Calculated properties

1. CdBe5S4Te2 (P3m1): DFT-HSE06 computed band gap 2.08 eV
2. hR24-tungsten triboride (R-3m, rhombohedral): DFT-PBEsol formation energy -0.32 eV per atom
3. antiperovskite Gd3AlC, biaxially strained by -3.6% in the (001) plane: DFT-r2SCAN magnetic moment 4.25 μB per atom
4. tetragonal Ag1 Ca2 Sn1 (P4/mmm, tetragonal): DFT-PBEsol resistivity times mean free path, ρλ (in the basal plane) 11.33 10⁻¹⁶ Ω m², resistivity times mean free path, ρλ (along c) 34.05 10⁻¹⁶ Ω m², Poisson's ratio (Hill average) 0.264, longitudinal speed of sound in a polycrystal 3.892 km/s, transverse speed of sound in a polycrystal 2.204 km/s, elastic Debye temperature 247.8 K
5. cubic Li1 Pt1 Sn1 Y1 (F-43m, cubic): sX-LDA computed smallest direct gap 1.183 eV
6. monoclinic Ba1 S1 Se2 (Cc, monoclinic): DD-PBE0+SOC computed band gap 2.62 eV
7. tetragonal Ga2 La1 Ni2 (I4/mmm, tetragonal): DFT-PBEsol (remark: doubtful: the cell is unstable against strain in DFT) elastic constant C11 153.9 GPa, elastic constant C12 70.13 GPa, elastic constant C13 87.08 GPa, elastic constant C33 116.6 GPa, elastic constant C44 -44.11 GPa
8. Zn2In2O5 (R3m): DFT-PBEsol bulk modulus 147 GPa
9. orthorhombic Na2 O4 P1 Tl1 (Imm2, orthorhombic): DFT-PBEsol hole mass (harmonic mean over directions) 1.059 m_e
10. Mn3Si (P63/mmc): vdW-DF2 (remark: not the ground state) formation energy -0.07 eV per atom; vs lab value: Mn3Si (Fm-3m): formation enthalpy = -25.6 kcal/mol (298 K)
11. rhombohedral Ca1 O4 Zn3 (R3m, rhombohedral): DFT-PBEsol (remark: doubtful) static dielectric constant 10.1
12. AlIn3AsBi3 (Pmm2): SevenNet-l3i5 (machine-learned potential) shear modulus (Hill average) 12.02 GPa, Young's modulus (Hill average) 32.86 GPa, highest zone-centre vibration of the computed cell 259.4 cm⁻¹, energy of mixing from Al4AsBi3 and In4AsBi3 in the Pmm2 structure -3.479 meV/atom, Poisson's ratio (Hill average) 0.366, longitudinal speed of sound in a polycrystal 3.022 km/s
13. AlBN2 (R3m), +0.8% uniaxial strain along [0001]: M11 computed smallest direct gap 10.70 eV
14. tetragonal Cu1 Zn1 Zr2 (P4/mmm, tetragonal), in the Zr2AuZn lattice: mBEEF density of states within about 0.2 eV of the Fermi level 1.135 states/eV per atom, mean Fermi velocity 3.167 10⁵ m/s
15. orthorhombic Pt1 Ru1 W2 (Cmmm, orthorhombic): HISS computed band gap 0.00 eV
16. monoclinic N2 Ti1 W1 Zr1 (Cc, monoclinic): DFT-PBEsol formation energy -1.22 eV per atom
17. tetragonal Au1 Co1 P1 (P4/nmm, tetragonal): DFT (LDA) lowest optical phonon at the zone centre (negative if imaginary) 68.67 cm⁻¹
18. CdPbSe2 (C2/m): PET-OMAD-S (machine-learned potential) shear modulus (Hill average) 23.56 GPa, Young's modulus (Hill average) 62.03 GPa, highest zone-centre vibration of the computed cell 154.1 cm⁻¹, energy of mixing from PbSe and CdSe in the Fm-3m structure 8.7 meV/atom, Poisson's ratio (Hill average) 0.317, longitudinal speed of sound in a polycrystal 3.345 km/s
19. trigonal Eu1 Mn2 P2 (P-3m1, trigonal): PET-OMat-S (machine-learned potential) volume 17.3 Å³ per atom
20. cubic Al1 Nb1 Ru2 (Fm-3m, cubic), -1.6% uniaxial strain parallel to [001]: DFT-HSE06 (remark: without LO-TO splitting) highest zone-center phonon 326 cm⁻¹
21. Mg2ZnO3 (I4/mmm), -1.2% uniaxial strain along [110]: evGW0@PBEsol (remark: doubtful: differences from other cells or methods may come from unequal k-meshes, smearings or other settings) computed band gap 4.90 eV
22. tetragonal Al1 Ba1 Cu2 S4 (I-42m, tetragonal): TPSS computed band gap 0.00 eV
23. trigonal S2 Se4 Sn1 Zr2 (P3m1, trigonal), -2.4% uniaxial strain parallel to [11-20]: HSE06+D3(BJ) computed band gap 0.49 eV
24. tetragonal C5 Cu1 Fe1 N6 O1 (I4mm, tetragonal), biaxially strained by -2.4% in the (001) plane: DSH computed band gap 6.50 eV
25. monoclinic Mg1 Po1 Te1 Zn1 (Cc, monoclinic): mTASK electron effective mass 0.18 electron masses
26. cubic Ag1 Au1 In1 (F-43m, cubic): DFT-PBEsol bulk modulus 88 GPa
27. hexagonal Ca1 Cd1 O1 Te1 (P6_3mc, hexagonal): DFT-r2SCAN electron effective mass 0.23 electron masses
28. monoclinic Cd2 Cu1 In1 Se4 (Cm, monoclinic): PBEsol+D3 (remark: doubtful: it includes the strain energy of another functional's geometry) formation energy -0.44 eV per atom
29. orthorhombic nickel monosilicide (Pnma, orthorhombic), +0.75% uniaxial strain parallel to [010]: DFT-r2SCAN volume 11.9 Å³ per atom; vs lab value: unstrained NiSi (Pnma): volume = 12.10 Å³/atom (diffraction)
30. rhombohedral Pb1 Pt3 Sn2 (R32, rhombohedral): DFT-r2SCAN formation energy -0.51 eV per atom
31. ZrSnSeTe3 (P3m1): DFT-HSE06 density of states within about 0.2 eV of the Fermi level 0.363 states/eV per atom
32. tetragonal F4 H2 K1 Tl1 (I422, tetragonal): DFT-PBEsol (remark: without LO-TO splitting) highest zone-center phonon 1524 cm⁻¹